First-principles data

monoclinic NiCo5 (space group No. 10), constrained to the NiCu5 lattice by BEEF-vdW → density of states within about 0.2 eV of the Fermi level 1.200 states/eV per atom, spin polarisation near the Fermi level -76.54 %, largest spin moment on one atom 1.740 μB
cubic BaSrMgMoO6 (space group No. 216) by HSE → volume 12.7 Å³ per atom
triclinic ZnCd2Al2S6 (space group No. 1), constrained to the ZnCd2Al2Se6 lattice by r²SCAN → mean distance to the nearest neighbour 2.342 Å, mean distance from the S site to its first shell of neighbours 2.462 Å
1T-HfSe2 by r2SCAN+D3(BJ) → lattice constant a 3.744 Å, lattice constant c 6.199 Å, density 7.425 g/cm³, mean distance to the nearest neighbour 2.662 Å, shortest distance from Hf to its first shell of neighbours 2.662 Å, longest distance from Hf to its first shell of neighbours 2.662 Å [experimental value: a = 3.745, c = 6.16 Å (hexagonal), density = 7.46 g/cm³]
rhombohedral PbSnSe2 (space group No. 160) by optB88-vdW → volume 29.7 Å³ per atom
rhombohedral Rb2K2BeAsP (space group No. 160), uniaxial strain ∥ [11-20]: -3% by GGA-PBEsol (remark: without LO-TO splitting) → highest zone-center phonon frequency 824 cm⁻¹
hexagonal KInO2 (space group No. 194), +2% (11-20) biaxial strain by DFT-LDA (remark: without LO-TO splitting) → highest zone-center phonon frequency 507 cm⁻¹
tetragonal CoV (space group No. 123) by r²SCAN → lattice constant a 2.578 Å, lattice constant c 3.433 Å, density 7.996 g/cm³, mean distance to the nearest neighbour 2.504 Å, mean distance from V to its 12 nearest neighbours 2.529 Å
tetragonal PbSi5C6 (space group No. 115) by GGA-PBEsol (remark: without LO-TO splitting) → highest zone-center phonon frequency 877 cm⁻¹
tetragonal RuRhSn4 (space group No. 97) by SevenNet-0 (machine-learned potential) → volume 20.3 Å³ per atom
cubic Y2Sc6N (space group No. 225) by GGA-PBEsol → density of states within about 0.2 eV of the Fermi level 1.627 states/eV per atom, shear modulus (Hill average) 13.61 GPa, Young's modulus (Hill average) 37.30 GPa, elastic constant C11 54.02 GPa, elastic constant C12 45.05 GPa, elastic constant C44 27.38 GPa
trigonal Cd3ZnSe3Te (space group No. 156) by Stillinger-Weber (force field) → volume 27.9 Å³ per atom
tetragonal Au5Pt (space group No. 123) by HSEsol → calculated band gap 0.00 eV
rhombohedral Pb5SSe3Te (space group No. 160) by HSE → calculated band gap 0.84 eV
tetragonal AuGaSe2 (space group No. 121) by TASK → mean electron effective mass 0.53 electron masses
orthorhombic Ba2ZnO3 (space group No. 71) by GGA-PBEsol → formation energy -2.19 eV per atom
tetragonal AgPd5Al4 (space group No. 123) by PET-OMat-S (machine-learned potential) → volume 15.0 Å³ per atom
monoclinic Sc2H2O2SeS (space group No. 6) by HSE → calculated smallest direct gap 2.877 eV
Ce2BiO2 (space group I4/mmm) by HSE (remark: doubtful: it relaxed to a cell whose proportions differ from the given one's by over 8%) → density of states within about 0.2 eV of the Fermi level 0.131 states/eV per atom, spin polarisation near the Fermi level 2.75 %, largest spin moment on one atom 0.922 μB
tetragonal BaS2 (space group No. 140) by GGA-PBEsol → elastic constant C33 82.66 GPa, elastic constant C44 20.74 GPa, Poisson's ratio (Hill average) 0.317, longitudinal speed of sound in a polycrystal 4.220 km/s, transverse speed of sound in a polycrystal 2.185 km/s, elastic Debye temperature 244.4 K
MgY3C (space group Pm-3m), +3% uniaxial strain along [110], other dimensions held by HSE → calculated band gap 0.00 eV
tetragonal Ba3MgAg2 (space group No. 123) by r2SCAN+SOC → volume 36.5 Å³ per atom
zinc blende BeS, uniaxial strain ∥ [001]: +2% by r²SCAN (remark: without LO-TO splitting) → highest zone-center phonon frequency 549 cm⁻¹
PdAgAl2 (space group P4/mmm) by HSE → density of states within about 0.2 eV of the Fermi level 0.169 states/eV per atom, mean Fermi velocity 13.11 10⁵ m/s
Sc3Cu2Sn3 (space group P-62m) by r²SCAN → volume 20.2 Å³ per atom
MoN2 (space group P63/mmc), at 20 GPa by HSE → calculated band gap 1.79 eV
tetragonal Zr4PdAg (space group No. 123) by SOGGA → volume 19.9 Å³ per atom
WRh (space group Pmma) by GGA-PBEsol → resistivity at 300 K 11.0 μΩ cm
hexagonal LaAlGe (space group No. 191) by GGA-PBEsol → calculated band gap 0.00 eV [experimental value: LaAlGe (I41md): band gap = 0 eV (a metal, no gap)]
cubic TaMn4Ru (space group No. 216) by r²SCAN → lattice constant a 6.630 Å, density 11.44 g/cm³, mean distance to the nearest neighbour 2.464 Å
Fr2NaGaClF5 (space group I4mm) by N12 → mean electronic relative permittivity 2.395, long-wavelength refractive index (mean over directions) 1.548, birefringence (extraordinary less ordinary index) -0.012
orthorhombic FeRu3Al8 (space group No. 71) by GGA-PBEsol (remark: doubtful: it relaxed to a cell whose proportions differ from the given one's by over 8%) → bulk modulus 173 GPa